Computed values

LuPdZnAl [F4̄3m, cubic] by r²SCAN -> density of states within about 0.2 eV of the Fermi level 0.377 states/eV per atom, mean Fermi velocity 6.646 10⁵ m/s
Ga₃SbN₄ [Amm2, orthorhombic] by GFN1-xTB (tight binding) (remark: doubtful: it relaxed to a cell whose proportions differ from the given one's by over 8%; without LO-TO splitting) -> highest zone-center phonon 590 cm-1
P2TaOsO8 [I-4] by PBE -> density 7.627 g/cm³, mean distance to the nearest neighbour 1.690 Å, lattice constant a 4.789 Å, lattice constant c 10.65 Å, mean distance from the P site to its 8 nearest neighbours 2.200 Å
Zr₄TiO₁₀ [Immm, orthorhombic] by r²SCAN -> calculated band gap 2.24 eV [measured: Zr0.8Ti0.2O2 (alloy, tetragonal, P42/nmc): band gap 3.68 eV (film, photocurrent spectroscopy)]